Q: What does rev-vdW-DF2 give for La2Bi2O4I3Br (I4mm, no. 107)?
A: The volume is 25 Å³/atom.

Q: What does DFT-HSE06 give for SrPbSn2O6 (I-42m, no. 121)?
A: The lattice constant a is 5.689 Å, the lattice constant c is 8.237 Å, the density is 7.827 g/cm³, the mean distance to the nearest neighbour is 2.165 Å, the shortest distance from Sn to its first shell of neighbours is 2.051 Å and the longest distance from Sn to its first shell of neighbours is 2.059 Å.

Task: estimate the PBE+U result for CoNi2V2O8 (Cmce, no. 64).
Answer: largest spin moment on one atom 2.700 μB

Q: What does r2SCAN+rVV10 give for C10H10Cl2CdN6O2 (P-1, no. 2) (under 3 GPa pressure)?
A: The calculated smallest direct gap is 2.568 eV.

Task: estimate the PET-OMAD-S (machine-learned potential) result for ZrCd2Sb (I-4m2) (on the lattice of ZrZn2Sb).
Answer: bulk modulus 183 GPa

Q: What does DFT-HSE06 give for SrCu2SnSb2 (P-3m1)?
A: The calculated band gap is 0.0 eV.

Task: estimate the DFT-r2SCAN result for CrPd9Ag2 (P4/mmm) (spins alternating (100) planes).
Answer: density 11.12 g/cm³ and mean distance to the nearest neighbour 2.759 Å

Q: What does SevenNet-0 (machine-learned potential) give for layered perovskite rubidium tetrafluoromanganate(II)?
A: The volume is 19 Å³/atom.

Q: What does DFT-r2SCAN give for Au2AlBSe4 (I-4, no. 82) (remark: doubtful)?
A: The hole mass (harmonic mean over directions) is 0.713 m_e.

Q: What does DFT (LDA) give for Ca2Ag4Zn3Ga (P-4m2, no. 115) (remark: doubtful: it includes the strain energy of another functional's geometry)?
A: The formation energy is -0.2 eV/atom.

Q: What does r2SCAN+SOC give for PdCu2Zn2 (R-3m)?
A: The density of states within about 0.2 eV of the Fermi level is 0.231 states/eV per atom.

Task: estimate the MACE-MPA-0 (machine-learned potential) result for Ta4GaGeC2 (P-6m2, no. 187).
Answer: volume 14 Å³/atom

Q: What does DFT-PBEsol give for SmAgO2 (R-3m, no. 166)?
A: The volume is 17 Å³/atom.

Q: What does LAK give for Sn2Si3 (Imma, no. 74)?
A: The calculated band gap is 0.2 eV.

Task: estimate the PET-OMAD-S (machine-learned potential) result for OsRuRh8 (P2/m, no. 10) (-2% (100) biaxial strain).
Answer: energy relative to the unstrained cell 22.81 meV/atom and mean in-plane stress, positive in tension -14.35 GPa

Q: What does MACE-MPA-0 (machine-learned potential) give for Bi6In2N (Fm-3m, no. 225)?
A: The formation energy is 0.3 eV/atom.

Task: estimate the DFT-r2SCAN result for Cd3Zn2Se3Te2 (Cm, no. 8) (remark: doubtful).
Answer: hole mass (harmonic mean over directions) 0.450 m_e

Q: What does DFT-r2SCAN give for Cu3W13 (Amm2, no. 38)?
A: The density of states within about 0.4 eV of the Fermi level is 0.664 states/eV per atom.

Task: estimate the DFT-r2SCAN result for Sn2P3O10 (Cm, no. 8) (fixed Pb2P3O10 cell) (remark: doubtful: the average over energy may be far from the value at the Fermi level itself, and can even change the other way).
Answer: density of states within about 0.4 eV of the Fermi level 0.226 states/eV per atom

Task: estimate the revTPSS result for LuB2C2 (P4/mbm) (remark: doubtful: it includes the strain energy of another functional's geometry).
Answer: formation energy -0.5 eV/atom

Q: What does DFT-HSE06 give for MgBe3Ge4P8 (C2) (-1.5% biaxial strain in the (001) plane)?
A: The calculated band gap is 1.6 eV.

Q: What does BLYP give for V5Ru4Ir (P4/mmm, no. 123)?
A: The density of states within about 0.2 eV of the Fermi level is 1.430 states/eV per atom.

In experiments on RhSn2 (I4/mcm), the volume is 19.37 Å³/atom (diffraction).
Task: estimate the DFT-PBEsol result for RhSn2 (Fm-3m, no. 225).
Answer: volume 21 Å³/atom

Q: What does r2SCAN+D4 give for CO2 (Pa-3) (at 1 GPa) (remark: doubtful)?
A: The hole mass (harmonic mean over directions) is 3.836 m_e.